Computed values

When Sr2ZrSnO6 (P4/mmm) is calculated with evGW0@r2SCAN, the strong optical absorption onset E_onset at 10 μm⁻¹ is 6.485 eV, the optical reflectivity at a wavelength of 589 nm is 9.619 %, the index of refraction at 589 nm is 1.899, the imaginary refractive index (589 nm) is 0.000, the index of refraction at 193 nm is 2.381 and the imaginary refractive index (193 nm) is 0.142.

We ran DFT (PBEsol) on Na2O (disodium oxide) (Pnma, #62) and found that its strong optical absorption onset E_onset at 10 μm⁻¹ is 2.787 eV, its optical reflectivity at a wavelength of 589 nm is 13.09 %, its index of refraction at 589 nm is 2.097, its imaginary refractive index (589 nm) is 0.243, its index of refraction at 193 nm is 1.495 and its imaginary refractive index (193 nm) is 0.854.

We ran DFT (PBEsol) on Ba2HgMoO6 (Fm-3m, #225) and found that its strong optical absorption onset E_onset at 10 μm⁻¹ is 3.293 eV, its optical reflectivity at a wavelength of 589 nm is 22.25 %, its index of refraction at 589 nm is 2.784, its imaginary refractive index (589 nm) is 0.078, its index of refraction at 193 nm is 2.078 and its imaginary refractive index (193 nm) is 0.955.

We ran TASK on AlBiO3 (C2/m) and found that its strong optical absorption onset E_onset at 10 μm⁻¹ is 4.474 eV, its optical reflectivity at a wavelength of 589 nm is 13.19 %, its index of refraction at 589 nm is 2.141, its imaginary refractive index (589 nm) is 0.000, its index of refraction at 193 nm is 2.501 and its imaginary refractive index (193 nm) is 1.160.

When TiSHBr (R3m, #160) (cell parameters taken from TiSHCl) is calculated with DSH, the strong optical absorption onset E_onset at 10 μm⁻¹ is 2.628 eV, the optical reflectivity at a wavelength of 589 nm is 28.29 %, the index of refraction at 589 nm is 3.273, the imaginary refractive index (589 nm) is 0.000, the index of refraction at 193 nm is 1.542 and the imaginary refractive index (193 nm) is 2.211.

When Zn8S5Se2Te (P3m1) (+1.5% biaxial strain in the (0001) plane, other dimensions held) is calculated with DFT (PBEsol), the strong optical absorption onset E_onset at 10 μm⁻¹ is 2.887 eV, the optical reflectivity at a wavelength of 589 nm is 24.39 %, the index of refraction at 589 nm is 2.942, the imaginary refractive index (589 nm) is 0.159, the index of refraction at 193 nm is 1.959 and the imaginary refractive index (193 nm) is 2.129.

We ran r2SCAN meta-GGA on Sb2S3 (antimony sulfide) (Fddd, #70) and found that its strong optical absorption onset E_onset at 10 μm⁻¹ is 1.183 eV, its optical reflectivity at a wavelength of 589 nm is 39.98 %, its index of refraction at 589 nm is 4.043, its imaginary refractive index (589 nm) is 1.231, its index of refraction at 193 nm is 1.011 and its imaginary refractive index (193 nm) is 1.717. Experiment gives Sb2S3 (amorphous) a refractive index of 2.943 (at 800 nm, ellipsometry).

When Cs2PbZn2S4 (C2/m, #12) (+0.8% isotropic strain within the (001) plane) is calculated with revPBE0, the strong optical absorption onset E_onset at 10 μm⁻¹ is 4.410 eV, the optical reflectivity at a wavelength of 589 nm is 15.22 %, the index of refraction at 589 nm is 2.279, the imaginary refractive index (589 nm) is 0.000, the index of refraction at 193 nm is 2.265 and the imaginary refractive index (193 nm) is 1.540.

When MgZnSSe (P63mc) is calculated with HSE06 hybrid DFT, the strong optical absorption onset E_onset at 10 μm⁻¹ is 4.202 eV, the optical reflectivity at a wavelength of 589 nm is 14.79 %, the index of refraction at 589 nm is 2.249, the imaginary refractive index (589 nm) is 0.000, the index of refraction at 193 nm is 2.570 and the imaginary refractive index (193 nm) is 1.204.

We ran DFT (PBEsol) on As4GeS8 (F-43m, #216) (at p = 4.5 GPa) and found that its strong optical absorption onset E_onset at 10 μm⁻¹ is 1.544 eV, its optical reflectivity at a wavelength of 589 nm is 38.73 %, its index of refraction at 589 nm is 4.223, its imaginary refractive index (589 nm) is 0.535, its index of refraction at 193 nm is 1.344 and its imaginary refractive index (193 nm) is 2.312.

When HfZr2GeO8 (I4/mmm, #139) is calculated with r2SCAN meta-GGA, the strong optical absorption onset E_onset at 10 μm⁻¹ is 4.731 eV, the optical reflectivity at a wavelength of 589 nm is 17.87 %, the index of refraction at 589 nm is 2.439, the imaginary refractive index (589 nm) is 0.228, the index of refraction at 193 nm is 2.736 and the imaginary refractive index (193 nm) is 0.726.

When CaNbVO6 (Cm, #8) (shear strain of +3% between the [010] and [100] directions) is calculated with DFT (PBEsol), the strong optical absorption onset E_onset at 10 μm⁻¹ is 2.756 eV, the optical reflectivity at a wavelength of 589 nm is 20.07 %, the index of refraction at 589 nm is 2.623, the imaginary refractive index (589 nm) is 0.000, the index of refraction at 193 nm is 1.891 and the imaginary refractive index (193 nm) is 1.390.

When K2SnBr6 (I4/m) (on the lattice of K2GeBr6) is calculated with DFT (PBEsol), the strong optical absorption onset E_onset at 10 μm⁻¹ is 2.367 eV, the optical reflectivity at a wavelength of 589 nm is 17.81 %, the index of refraction at 589 nm is 2.416, the imaginary refractive index (589 nm) is 0.300, the index of refraction at 193 nm is 2.130 and the imaginary refractive index (193 nm) is 1.243.

When HfOI2 (R3m, #160) (at p = 1.5 GPa) is calculated with PBE0, the strong optical absorption onset E_onset at 10 μm⁻¹ is 3.961 eV, the optical reflectivity at a wavelength of 589 nm is 21.25 %, the index of refraction at 589 nm is 2.710, the imaginary refractive index (589 nm) is 0.000, the index of refraction at 193 nm is 2.066 and the imaginary refractive index (193 nm) is 1.375.

We ran LAK on wurtzite-derived Mg2PN3 (uniaxial [001] strain of +1.5%) and found that its strong optical absorption onset E_onset at 10 μm⁻¹ is 5.980 eV, its optical reflectivity at a wavelength of 589 nm is 10.82 %, its index of refraction at 589 nm is 1.980, its imaginary refractive index (589 nm) is 0.000, its index of refraction at 193 nm is 2.638 and its imaginary refractive index (193 nm) is 0.406.

When ordered Hf0.5Zr0.5SiC2 (P3m1, #156) (+4.5% biaxial strain in (0001), no Poisson relaxation) is calculated with HSE06 hybrid DFT, the strong optical absorption onset E_onset at 10 μm⁻¹ is 1.826 eV, the optical reflectivity at a wavelength of 589 nm is 36.86 %, the index of refraction at 589 nm is 3.570, the imaginary refractive index (589 nm) is 1.315, the index of refraction at 193 nm is 2.460 and the imaginary refractive index (193 nm) is 2.459.

When Tl3SeO3F3 (R3m, #160) is calculated with r2SCAN meta-GGA (remark: doubtful: two programs disagree under PBEsol), the strong optical absorption onset E_onset at 10 μm⁻¹ is 2.425 eV, the index of refraction at 589 nm is 2.525 and the imaginary refractive index (589 nm) is 0.019.

When B4BiAsSb2 (Amm2, #38) (-1.6% isotropic strain within the (001) plane) is calculated with B3PW91, the strong optical absorption onset E_onset at 10 μm⁻¹ is 3.705 eV, the optical reflectivity at a wavelength of 589 nm is 28.41 %, the index of refraction at 589 nm is 3.283, the imaginary refractive index (589 nm) is 0.009, the index of refraction at 193 nm is 3.164 and the imaginary refractive index (193 nm) is 3.548.

We ran HSE06+D3 on BiTeF (P3m1, #156) and found that its strong optical absorption onset E_onset at 10 μm⁻¹ is 2.635 eV, its optical reflectivity at a wavelength of 589 nm is 29.27 %, its index of refraction at 589 nm is 3.356, its imaginary refractive index (589 nm) is 0.071, its index of refraction at 193 nm is 1.234 and its imaginary refractive index (193 nm) is 2.471.

We ran TM on MgIn2S4 (magnesium indium sulfide) (I422, #97) (at p = 4 GPa) and found that its strong optical absorption onset E_onset at 10 μm⁻¹ is 2.776 eV, its optical reflectivity at a wavelength of 589 nm is 27.15 %, its index of refraction at 589 nm is 3.168, its imaginary refractive index (589 nm) is 0.146, its index of refraction at 193 nm is 2.150 and its imaginary refractive index (193 nm) is 2.092.

When MgTa2O6 (magnesium tantalate) (C2/m, #12) is calculated with r2SCAN meta-GGA, the strong optical absorption onset E_onset at 10 μm⁻¹ is 5.253 eV, the optical reflectivity at a wavelength of 589 nm is 12.50 %, the index of refraction at 589 nm is 2.094, the imaginary refractive index (589 nm) is 0.000, the index of refraction at 193 nm is 2.645 and the imaginary refractive index (193 nm) is 1.486. As measured, MgTa2O6 (P42/mnm) has a refractive index of 2.07 (in the basal plane, direct focusing in a polarizing microscope).

We ran DFT (PBEsol) on CuGa2PSe2 (I-4m2) and found that its strong optical absorption onset E_onset at 10 μm⁻¹ is 1.554 eV, its optical reflectivity at a wavelength of 589 nm is 31.82 %, its index of refraction at 589 nm is 3.401, its imaginary refractive index (589 nm) is 0.765, its index of refraction at 193 nm is 1.903 and its imaginary refractive index (193 nm) is 2.599.

When TeS2 (P41212) is calculated with optPBE-vdW, the strong optical absorption onset E_onset at 10 μm⁻¹ is 1.424 eV, the optical reflectivity at a wavelength of 589 nm is 43.78 %, the index of refraction at 589 nm is 4.252, the imaginary refractive index (589 nm) is 1.634, the index of refraction at 193 nm is 1.281 and the imaginary refractive index (193 nm) is 1.195.

When CaZrO3 (calcium zirconium oxide) (Amm2, #38) (cell parameters taken from PbZrO3) is calculated with M05-2X, the strong optical absorption onset E_onset at 10 μm⁻¹ is 8.965 eV, the optical reflectivity at a wavelength of 589 nm is 8.166 %, the index of refraction at 589 nm is 1.800, the imaginary refractive index (589 nm) is 0.000, the index of refraction at 193 nm is 1.996 and the imaginary refractive index (193 nm) is 0.000. In experiments on unstrained CaZrO3 (orthorhombic perovskite, Pnma), the refractive index is 2.06 (at 589 nm, greatest principal value).

We ran DFT (PBEsol) on KNbO3 (potassium niobium oxide) (Pm-3m, #221) (uniaxial ε_[001] = +3%, ε⊥ = 0) and found that its strong optical absorption onset E_onset at 10 μm⁻¹ is 2.313 eV, its optical reflectivity at a wavelength of 589 nm is 26.03 %, its index of refraction at 589 nm is 3.080, its imaginary refractive index (589 nm) is 0.090 and its index of refraction at 193 nm is 1.720. Measurements on unstrained KNbO3 (Amm2) find a refractive index of 2.21 (single crystal).

When GaAl4P4As (R3m) is calculated with revPBE0, the strong optical absorption onset E_onset at 10 μm⁻¹ is 4.635 eV, the optical reflectivity at a wavelength of 589 nm is 21.53 %, the index of refraction at 589 nm is 2.732, the imaginary refractive index (589 nm) is 0.000, the index of refraction at 193 nm is 3.049 and the imaginary refractive index (193 nm) is 3.585.

When HfSn4S4Se6 (P3m1, #156) (-1% isotropic strain within the (0001) plane) is calculated with GW (G0W0@PBE), the strong optical absorption onset E_onset at 10 μm⁻¹ is 2.458 eV, the optical reflectivity at a wavelength of 589 nm is 29.45 %, the index of refraction at 589 nm is 3.368, the imaginary refractive index (589 nm) is 0.126, the index of refraction at 193 nm is 2.604 and the imaginary refractive index (193 nm) is 2.408.

We ran HLE17 on NaGaTe2 (P-4m2, #115) and found that its strong optical absorption onset E_onset at 10 μm⁻¹ is 2.698 eV, its optical reflectivity at a wavelength of 589 nm is 21.01 %, its index of refraction at 589 nm is 2.687, its imaginary refractive index (589 nm) is 0.114, its index of refraction at 193 nm is 2.238 and its imaginary refractive index (193 nm) is 1.545.

When BeO (beryllia) (P4_2/mnm, #136) (+2% isotropic strain within the (100) plane) is calculated with DD-RSH-CAM, the strong optical absorption onset E_onset at 10 μm⁻¹ is 11.59 eV, the optical reflectivity at a wavelength of 589 nm is 4.889 %, the index of refraction at 589 nm is 1.568, the imaginary refractive index (589 nm) is 0.000, the index of refraction at 193 nm is 1.631 and the imaginary refractive index (193 nm) is 0.000. In experiments on unstrained BeO (hexagonal, P63mc), the refractive index is 1.719 (293 K).

When SnS2 (tin(IV) sulfide) (P-6m2, #187) is calculated with r2SCANh, the strong optical absorption onset E_onset at 10 μm⁻¹ is 3.173 eV, the optical reflectivity at a wavelength of 589 nm is 21.46 %, the index of refraction at 589 nm is 2.726, the imaginary refractive index (589 nm) is 0.028, the index of refraction at 193 nm is 2.909 and the imaginary refractive index (193 nm) is 2.245. When SnS2 (P-3m1) is measured, the refractive index is 2.85 (at 589 nm, middle principal value).

When AlSe (aluminum monoselenide) (Pnnm, #58) is calculated with r2SCAN meta-GGA, the strong optical absorption onset E_onset at 10 μm⁻¹ is 2.784 eV, the optical reflectivity at a wavelength of 589 nm is 22.84 %, the index of refraction at 589 nm is 2.829, the imaginary refractive index (589 nm) is 0.072, the index of refraction at 193 nm is 1.840 and the imaginary refractive index (193 nm) is 2.096.

We ran MVS on CaAgSb (Pnma, #62) (+1.5% isotropic strain within the (001) plane) and found that its strong optical absorption onset E_onset at 10 μm⁻¹ is 1.958 eV, its optical reflectivity at a wavelength of 589 nm is 42.05 %, its index of refraction at 589 nm is 4.522, its imaginary refractive index (589 nm) is 0.848, its index of refraction at 193 nm is 1.379 and its imaginary refractive index (193 nm) is 1.666.